Simulation summary

At the r²SCAN+D4 level, NaInBr4 [P3m1] shows a computed band-gap energy of 0.25 eV.
At the MACE-MPA-0 (machine-learned potential) level, CoIr2Si6 [P-3m1] shows a formation energy from the elements of -0.48 eV atom⁻¹.
At the DFT-LDA level, cubic perovskite LaAlO3 ((001) plane strained biaxially by +1.5%) (remark: without LO-TO splitting) shows a highest phonon wavenumber at q = 0 (without LO–TO splitting) of 737 cm-1.
According to GGA-PBE, Mg3SSeTe [P3m1] (+0.5% uniaxial strain along [11-20]) has a V/N of 27.9 A^3/atom.
At the r²SCAN level, ZnHgSSe [Pmm2] (-1.5% biaxial strain in the (001) plane) shows a V/N of 24.0 A^3/atom.
At the PBEsol+D3(BJ) level, ordered Mg0.5Zn0.5Se [P3m1] ((0001) plane strained biaxially by -1.6%) (remark: without LO-TO splitting) shows a highest phonon wavenumber at q = 0 (without LO–TO splitting) of 319 cm-1.
At the DFT-LDA level, Pb2SiSe4 [P21/c] (+3% uniaxial deformation along [001], cell otherwise fixed) shows a computed band-gap energy of 1.69 eV.
According to PET-OMat-S (machine-learned potential), Li2MnCoP2 [P-4m2] has a lowest optical-branch frequency at the BZ center (negative for an imaginary mode) of 221.5 cm-1.
At the GGA-PBEsol level, ordered In0.125Al0.875N [Cm] (+1.6% uniaxial deformation along [100], cell otherwise fixed) shows an E_strained − E_unstrained of 2.859 meV per atom and a uniaxial stress (tension positive) of 5.353 GPa.
According to GGA-PBE, TiSiO4 [F-43m] (at a pressure of 3 GPa) has a CBM effective mass of 3.45 m₀.
At the GGA-PBEsol level, AgAl3 [C2/m] ((001) plane strained biaxially by -1.6%) shows a maximum distance from Al to its first-shell neighbors of 2.875 Å and a lattice strain perpendicular to the (001) planes of 1.752 %.
At the GGA-PBEsol level, Mg4SSeTe2 [Pm] (Pm ordered phase, 46% dissimilar pairs) shows a lattice parameter a of 7.015 Å, a lattice parameter b of 4.331 Å, a cell parameter along the c axis of 7.510 Å, a volumetric mass density of 3.373 g cm⁻³ and a ⟨dNN⟩ of 2.565 Å.
At the RPBE level, LiBiCl6 [R-3] (+2% uniaxial strain along [0001], other dimensions held) shows a computed band-gap energy of 0.76 eV.
At the r²SCAN level, CaF2-type PtGa2 ((001) plane strained biaxially by +1.6%) shows a V/N of 17.5 A^3/atom. In the lab, unstrained PtGa2 (Fm-3m) shows a volume of 17.21 Å³/atom (diffraction).
According to CHGNet 0.3.0 (machine-learned potential), Co2Ni2PbGe [P3m1] (at a pressure of 10 GPa) has a V/N of 13.2 A^3/atom.
At the GGA-PBEsol level, Ba2LaSbO6 [R-3] shows a V/N of 15.9 A^3/atom.
According to SevenNet-0+D3(BJ) (machine-learned potential), CuAgCl2 [P-4m2] has a formation energy from the elements of -0.46 eV atom⁻¹.
At the GGA-PBE level, theta-Al2O3 (uniaxial strain ∥ [001]: +2%) shows a V/N of 9.7 A^3/atom. In the lab, unstrained Al2O3 (C2/m) shows a volume of 9.37 Å³/atom (diffraction).
At the PET-OMat-S (machine-learned potential) level, InGaSeTe [Ima2] (-3.6% biaxial strain parallel to (001), zero out-of-plane strain) shows an E_strained − E_unstrained of 15.38 meV per atom and an avg. in-plane stress (+ = tension) of -2.599 GPa.
At the PBE+D4 level, a 2D form of Bi2Se3 shows an average two-dimensional elastic modulus E2D of 62.65 N/m.
According to GGA-PBEsol, TaNbS2F4 [P4/mmm] (uniaxial strain ∥ [100]: -1%) has a cell parameter along the c axis of 9.350 Å, a volumetric mass density of 4.522 g cm⁻³, a ⟨dNN⟩ of 2.089 Å, a shortest bond length from Nb to its first coordination sphere of 2.005 Å, a maximum distance from Nb to its first-shell neighbors of 2.027 Å and a ⟨ε⊥⟩ of 0.059 %.
At the EAM (force field) level, TaMo [Cmmm] ((100) plane strained biaxially by +0.75%) shows a lowest optical-branch frequency at the BZ center (negative for an imaginary mode) of 117.3 cm-1.
At the GGA-PBEsol level, TiMoSi [F-43m] shows a formation energy from the elements of 0.29 eV atom⁻¹.
At the GGA-PBEsol level, Al3P2As [P3m1] (-3.6% biaxial strain in the (0001) plane) shows an E_strained − E_unstrained of 32.45 meV per atom and an avg. in-plane stress (+ = tension) of -7.028 GPa.
At the rev-vdW-DF2 level, HfSSe [P2/m] shows a computed minimum direct band gap of 0.737 eV.
At the GGA-PBEsol level, Sc2NbVAl4Sb4 [C222] ((010) plane strained biaxially by -1.6%) shows a lattice parameter a of 8.968 Å, a lattice parameter b of 9.445 Å, a cell parameter along the c axis of 5.236 Å, a volumetric mass density of 6.206 g cm⁻³, a ⟨dNN⟩ of 2.779 Å and a shortest bond length from Al to its first coordination sphere of 2.778 Å.
At the GGA-PBE level, NaBiF2Br2 [P4mm] (+2% biaxial strain in the (001) plane) shows a V/N of 20.5 A^3/atom.
According to SevenNet-0 (machine-learned potential), Ag2HgSiTe4 [I-42m] has a lowest optical-branch frequency at the BZ center (negative for an imaginary mode) of 25.26 cm-1.
According to PET-OMat-S+D3(BJ) (machine-learned potential), BaPbZr2O6 [P4/mmm] has a V/N of 14.7 A^3/atom.
According to GGA-PBE, NaBiS2 [R-3m] ((0001) plane strained biaxially by +1.5%) has an E_strained − E_unstrained of 2.990 meV per atom and an avg. in-plane stress (+ = tension) of 1.328 GPa.
According to GGA-PBEsol, cubic SrVO3 (+1% biaxial strain parallel to (111), zero out-of-plane strain) has a magnetic moment per atom of 0.00 μ_B/atom.
According to r²SCAN+rVV10, In2PSb [P-4m2] has an electronic DOS in a window of about ±0.2 eV centered on the Fermi energy of 0.377 states/eV per atom.